Benchmark for Er4(Te4O10)(SO4)4 (P-1)

Volume
- measured: 14.58 Å³/atom (100 K, diffraction)
- calculated, r²SCAN: 14.8 Å³/atom